DFT results

According to SevenNet-l3i5 (machine-learned potential), CaAsO$_{3}$ in Fm$\bar{3}$m has a volume of 12 Å³ per atom. According to DFT (PBEsol), Sn2GeSi in R3m (+1.2% biaxial strain in the (0001) plane) has a volume of 29 Å³ per atom. According to r2SCAN meta-GGA, Ca2TiZrO6 in P4/mmm (at 8 GPa) has a volume of 12 Å³ per atom. According to PET-OMAD-S (machine-learned potential), lithium tantalum niobium oxide (Li$_{2}$TaNbO$_{6}$) in R3 (-1% uniaxial strain along [0001]) has a volume of 10 Å³ per atom. At the DFT (PBE) level, zinc-blende HfC in F-43m (+3% uniaxial strain along [001]) shows a volume of 16 Å³ per atom. According to DFT (PBE), titanium platinum silicide (TiPtSi) in Pnma has a volume of 15 Å³ per atom. According to DFT-LDA, YInSiMoS$_{8}$ in I$\bar{4}$m2 has a volume of 23 Å³ per atom. As measured, PdTe2 (P-3m1) at ambient pressure has a volume of 23.90 Å³/atom (113 K, diffraction). According to PET-MAD-S 1.6 (machine-learned potential), PdTe2 in P-3m1 (at 8 GPa) has a volume of 22 Å³ per atom. According to DFT-LDA, Bi$_{2}$Pb$_{4}$S$_{5}$Te$_{2}$ in R$\bar{3}$m has a volume of 27 Å³ per atom. According to MACE-MPA-0 (machine-learned potential), monoclinic aluminum niobate (+2.4% uniaxial strain along [100]) has a volume of 12 Å³ per atom. According to SevenNet-l3i5 (machine-learned potential), MnFe7 in Cmmm (+0.5% biaxial strain in the (010) plane) has a volume of 11 Å³ per atom. According to DFT (PBEsol), Al$_{2}$Ga$_{2}$AsSb$_{3}$ in R3m (-0.75% uniaxial strain along [0001]) has a volume of 27 Å³ per atom.